compound  space group  case  method  result  experiment
silver copper sulfide AgCuS  Cmcm  (001) in-plane biaxial strain of -1%  WC  computed smallest direct gap 0.222 eV  unstrained AgCuS (room-temperature orthorhombic (beta), Cmc21): band gap 1.25 eV (powder, 300 K, diffuse reflectance)
cesium cadmium bismuth chloride Cs4CdBi2Cl12  R-3m  -  DFT (r2SCAN)  computed smallest direct gap 3.392 eV  optical gap 3.2 eV (powder, diffuse reflectance)
Y2Si2O7  P2_1/m  +2% biaxial (001) strain at constant perpendicular cell length  WC  computed smallest direct gap 5.227 eV  -
CdZn3O4  Cm  -  HSE06@PBE  computed smallest direct gap 1.948 eV  CdZn3O4 (alloy, P63mc): band gap 2.46 eV (film, near-band-edge luminescence)
Na3NbS2Se2  Cmm2  -  hybrid DFT (HSE06)  computed smallest direct gap 3.637 eV  -
PbMg2Se2Te  Immm  -  B3PW91  computed smallest direct gap 2.256 eV  -
lithium lutetium nickel germanide LiLuNiGe  F-43m  -  HSEsol  computed smallest direct gap 1.267 eV; mh* (harmonic average over directions) 0.226 m_0  -
beryllium zinc selenide BeZnSe2  Cm  -  OFR2  computed smallest direct gap 2.518 eV  -
β-BeO  -  (001) in-plane biaxial strain of -1%  GW (G₀W₀@PBEsol)  computed smallest direct gap 10.11 eV  unstrained BeO (wurtzite, P63mc): band gap 10.6 eV
Tl2NbO3F  I4mm  -1% [100] uniaxial strain  hybrid DFT (HSE06)  computed smallest direct gap 3.626 eV  -
zinc indium sulfide Zn5In2S8  I-4m2  +1.6% [110] uniaxial strain  hybrid DFT (HSE06)  computed smallest direct gap 2.619 eV; mh* (harmonic average over directions) 0.608 m_0; total energy per atom referenced to zero strain 0.212 meV/atom; tension-positive uniaxial stress 0.764 GPa  unstrained Zn5In2S8 (P3m1): band gap 2.88 eV (powder, diffuse reflectance)
InGaSSe  R3m  -  GW (G₀W₀@r2SCAN)  computed smallest direct gap 1.789 eV  -